* KGa2SbSe2 (P-4m2): r²SCAN+rVV10 calculated electronic band gap 0.39 eV
* SrTi₃O₄ (Immm): r²SCAN+U volume per atom 13.5 Å³/atom
* Hf(CO₃)₂ (P6₃/mmc): r²SCAN+rVV10 theoretical density 4.04 g/cm³, E_compound − E_competing phases 148 meV/atom, cohesive energy per atom 6.42 eV atom⁻¹
* α-BiB₃O₆: r²SCAN bulk elastic modulus 52 GPa [lab value: bulk modulus = 38 GPa (high-pressure powder XRD)]